First-principles data

## IrO2 [Pa-3]
r²SCAN results
average volume per atom: 9.7 Å^3/atom
lab value: IrO2 (P42/mnm): volume = 10.68 Å³/atom (diffraction)

## Cs2Zr9C6Bi2Te2 [R-3]
GGA-PBEsol results
ρ: 6.69 g/cm^3
formation energy with respect to competing phases: 64 meV/atom
density of states at the Fermi level: 0.48 per eV per atom

## (111)-oriented TcTi surface [Pm-3m, cubic]
r²SCAN results
electron work function: 3.93 eV

## Nb₄MgNa₂O₈ [P2/m, monoclinic]
r²SCAN results
G: 117 GPa
Young's modulus: 285 GPa